Computed values

- SnAlNaP₂ (P3m1): HSE06 hybrid DFT calculated E_g 1.60 eV
- GaLuBaO₂Se₂ (Pnma): r2SCAN+U ΔSCF, scaled to measurement est. first 4f-to-5d transition energy of Ce(III) in absorption 2.08 eV
- H₆Si₂C₂O₃ (C2): r2SCAN+rVV10 energy barrier for interlayer sliding 3.20 meV Å⁻², barrier height for layer gliding (at the higher-barrier gap where there are two) 3.20 meV Å⁻²
- In₂CaBa₂O₆ (I4/mmm): HSE06 hybrid DFT net magnetic moment μ 0.00 μB/atom
- WCa₂TeO₈ (I4̄): r2SCAN meta-GGA electronic contribution to the dielectric constant from r2SCAN 3.59
- La₂PF₂ (P3̄m1): DFT (PBEsol) net magnetic moment μ 0.00 μB/atom
- WHgSe₂ (P6₃/mmc): r2SCAN+rVV10 bulk elastic modulus 44 GPa
- low-temperature 4H-strontium manganite: HSE06 hybrid DFT volume per atom 11.6 Å^3/atom; vs measured: SrMnO3 (P63/mmc): volume 11.64 Å³/atom (diffraction)
- antimony(III) telluride (P3̄c1): r2SCAN+rVV10 calculated density 6.08 g cm⁻³, ΔE vs. competing phases 15 meV per atom, cohesion energy 2.74 eV atom⁻¹; vs measured: Sb2Te3 (R-3m): cohesive energy 2.53 eV per atom (heats of formation); Sb2Te3 (tetradymite, R-3m): density 6.44 g/cm³
- KGdC₂O₆(001) surface (Pmc2₁): r2SCAN meta-GGA γ_surf 0.50 J/m²
- NaCd3O4 (Pm-3m), neutral O vacancy: r2SCAN meta-GGA change in net spin moment caused by a single vacancy -4.72 μ_B
- RhLiSi₂O₆ (C2/c): r2SCAN meta-GGA calculated E_g 2.19 eV
- Sn₃CuNi₄Na₂ (I4/mmm): r2SCAN+rVV10 calculated density 6.67 g cm⁻³, cohesion energy 3.77 eV atom⁻¹, Fermi-level density of states 0.513 per eV per atom
- FeGaAs₂O₈ (C2), point defect V_O[0], oxygen-rich environment: r2SCAN+U defect formation enthalpy ΔH_f 2.86 eV
- Zn₂CdMgTe₄(103) surface (I4̄2m): r2SCAN meta-GGA γ_surf 0.43 J/m²
- Al₂Ni₄FeTi(112) surface (P4/mmm): r2SCAN meta-GGA adsorption energy of the undissociated NH₃ molecule with the r²SCAN meta-GGA -1.38 eV
- Tl₂Zr₃N₂ (R3̄m): r2SCAN meta-GGA calculated density 9.69 g cm⁻³, ΔE vs. competing phases 123 meV per atom, cohesion energy 5.47 eV atom⁻¹, Fermi-level density of states 0.60 per eV per atom
- ScNi3 (Cmcm), (310) surface: r2SCAN meta-GGA γ_surf 2.12 J/m²
- ZnHgGe₂O₆ (C2/c): r2SCAN meta-GGA volume per atom 12.7 Å^3/atom
- ScSbO₄ (P2/c): r2SCAN+rVV10 volume per atom 11.6 Å^3/atom
- PdSr₄O₅ (I4/m): r2SCAN meta-GGA volume per atom 15.9 Å^3/atom
- Mo₃Hf₁₃N₁₆ (P3m1): r2SCAN meta-GGA bulk elastic modulus 280 GPa
- AlBi₂YSr₄O₁₂ (P2₁/c): r2SCAN+rVV10 net magnetic moment μ 0.00 μB/atom
- Hf₂InLiS₆ (I4₁/amd): HSE06 hybrid DFT calculated direct gap E_g^dir 2.32 eV
- thorium pyrophosphate(010) surface (P2₁): r2SCAN meta-GGA γ_surf 0.74 J/m²
- Mo₂Ta₂O₁₁ (R3̄m): r2SCAN+rVV10 bulk elastic modulus 55 GPa
- Sc₈PtMgTe₈ (R3̄): r2SCAN meta-GGA maximum on-site magnetic moment 0.31 μ_B, μ_0M_s 0.00 T, magnitude of the spin polarization at the Fermi level 0.00 %, energy by which FM order is favored over the best competing order -9 meV per magnetic atom
- Sn₅Rh₆B₂ (P6̄2m): r2SCAN meta-GGA volume per atom 16.2 Å^3/atom; vs measured: volume 15.92 Å³/atom (diffraction)
- In₂SeS₂ (Pbcn): DFT (PBEsol) volume per atom 22.3 Å^3/atom
- Y₂La₄O₉ (C2/m): r2SCAN meta-GGA E_form -3.73 eV atom⁻¹
- Cu₄BiAg₂O₈ (C2/m): r2SCAN meta-GGA modulus of elasticity in shear 30 GPa, E-modulus 82 GPa
- NaCaSbO4 (P21/c), (102) surface: r2SCAN meta-GGA γ_surf 0.91 J/m²